Computed values

We ran DFT (LDA) on a neutral strontium-on-calcium antisite in SrCaTi2O6 in I-42m (40 atoms per supercell) and found that its calculated maximum bandgap in the neighbourhood of the Fermi energy is 2.068 eV and its calculated energy of the lowest unoccupied state relative to the highest occupied state is 2.068 eV.
We ran hybrid DFT (HSE06) on the neutral tellurium vacancy (site 1 of 2) in W3Se2Te4 in P-6m2 (36 atoms per supercell) and found that its calculated maximum bandgap in the neighbourhood of the Fermi energy is 0.442 eV and its calculated energy of the lowest unoccupied state relative to the highest occupied state is 0.442 eV.
When phosphorus replacing aluminum in zinc blende aluminium arsenide (1-in-27 replacement) is calculated with DFT-PBEsol, the calculated maximum bandgap in the neighbourhood of the Fermi energy is 0.216 eV and the calculated energy of the lowest unoccupied state relative to the highest occupied state is 0.043 eV. As measured, undoped AlAs (F-43m) has a band gap of 2.16 eV.
When CsSnTe2S in P-1 is calculated with DFT (LDA), the calculated maximum bandgap in the neighbourhood of the Fermi energy is 0.491 eV and the calculated energy of the lowest unoccupied state relative to the highest occupied state is 0.491 eV.
We ran WC on cadmium indium oxide in I4_1/amd and found that its calculated maximum bandgap in the neighbourhood of the Fermi energy is 0.917 eV and its calculated energy of the lowest unoccupied state relative to the highest occupied state is 0.917 eV.
We ran DFT-PBEsol on the neutral magnesium vacancy (site 2 of 2) in MgCd2S3 in Cm (36 atoms per supercell) (remark: doubtful: the moment doesn't fit the electron count, so bands are partly filled on this k-mesh) and found that its calculated maximum bandgap in the neighbourhood of the Fermi energy is 1.628 eV and its calculated energy of the lowest unoccupied state relative to the highest occupied state is 0.000 eV.
When ordered Ga0.375Al0.625As in Pm is calculated with hybrid DFT (HSE06), the calculated maximum bandgap in the neighbourhood of the Fermi energy is 2.064 eV and the calculated energy of the lowest unoccupied state relative to the highest occupied state is 2.064 eV.
When a neutral aluminum-on-boron antisite (site 4 of 4) in AlB4P3As2 in R3m (70 atoms per supercell) is calculated with hybrid DFT (HSE06), the calculated maximum bandgap in the neighbourhood of the Fermi energy is 1.040 eV and the calculated energy of the lowest unoccupied state relative to the highest occupied state is 1.040 eV.
We ran B3PW91 on platinum replacing niobium in lithium niobite (LiNbO2) (1-in-8 replacement) (remark: doubtful: the run may have ended in a false, metastable or unconverged electronic or spin state) and found that its calculated maximum bandgap in the neighbourhood of the Fermi energy is 0.267 eV, its calculated energy of the lowest unoccupied state relative to the highest occupied state is 0.000 eV, its total magnetization of the cell is 0.500 μ_B and its largest atomic spin magnetic moment is 0.084 μ_B.
When Ga5NPAs3 in Cm is calculated with hybrid DFT (HSE06), the calculated maximum bandgap in the neighbourhood of the Fermi energy is 0.664 eV and the calculated energy of the lowest unoccupied state relative to the highest occupied state is 0.664 eV.
We ran hybrid DFT (HSE06) on VPO4F in P-1 (remark: doubtful) and found that its calculated maximum bandgap in the neighbourhood of the Fermi energy is 2.824 eV.
We ran hybrid DFT (HSE06) on aluminum replacing zinc in ZnBi2MnO6 in R3 (1-in-4 replacement) and found that its calculated maximum bandgap in the neighbourhood of the Fermi energy is 2.301 eV, its calculated energy of the lowest unoccupied state relative to the highest occupied state is 2.301 eV, its total magnetization of the cell is 13 μ_B and its largest atomic spin magnetic moment is 3.453 μ_B.
When manganese replacing magnesium (3-fold site) in low-pressure magnesium boronitride (1-in-24 replacement) is calculated with B1WC (remark: doubtful), the calculated maximum bandgap in the neighbourhood of the Fermi energy is 1.071 eV.
When S substituting for N in WN2 in Fd-3m (1 in 16) is calculated with hybrid DFT (HSE06), the calculated maximum bandgap in the neighbourhood of the Fermi energy is 1.438 eV and the calculated energy of the lowest unoccupied state relative to the highest occupied state is 0.000 eV.
We ran hybrid DFT (HSE06) on a neutral Al-on-As antisite (site 4 of 4) in Ga3Al2PAs4 in P1 (30-atom cell) and found that its calculated maximum bandgap in the neighbourhood of the Fermi energy is 1.086 eV and its calculated energy of the lowest unoccupied state relative to the highest occupied state is 0.000 eV.
When Pb substituting for Ga (next to 4 As) in InGa4P2As3 in I-4m2 (1 in 20) is calculated with hybrid DFT (HSE06), the calculated maximum bandgap in the neighbourhood of the Fermi energy is 1.089 eV and the calculated energy of the lowest unoccupied state relative to the highest occupied state is 0.000 eV.